PBEsol+U run on rokühnite (H4FeO2Cl2) (remark: doubtful: it relaxed to a cell whose proportions differ from the given one's by over 8%) finished: net spin moment = 0.44 μB/atom; vs lab value: saturation moment per atom 0.4722 μB (in a saturating field, 4 K, static-field magnetization)
MACE-MPA-0 (machine-learned potential) run on CuAl4 in C2/m, (001) surface, 5.9 Å film finished: E_surf = 0.84 J/m²
PET-OMAD-S (machine-learned potential) run on NbIrGe in Pnma, (001)-oriented surface, 14.9 Å thick layer finished: E_surf = 2.45 J/m²
PBE+D3(BJ) run on WMoO4 in Cm, 2D form, layer number N = 1 finished: formation energy = -1.84 eV atom⁻¹
DFT-PBE run on HfTiSi2 in Pmn21, (100) surface, 7.4 Å film finished: mean nearest-neighbour distance = 2.498 angstrom, vertical distance between the film's topmost and bottommost nuclei = 5.756 angstrom, smallest interatomic separation = 2.391 angstrom
DFT-PBEsol run on YTaO4 in P21, (001)-oriented surface, 5.3 Å thick layer finished: electron affinity χ = 1.12 eV
DFT-r2SCAN run on SnGe3 in R3m, (11-20)-oriented surface, H-terminated 4.2 Å slab finished: theoretical bandgap energy = 1.82 eV
PET-MAD-S 1.6 (machine-learned potential) run on PdPtTe2 in R3m finished: bulk modulus K = 51 GPa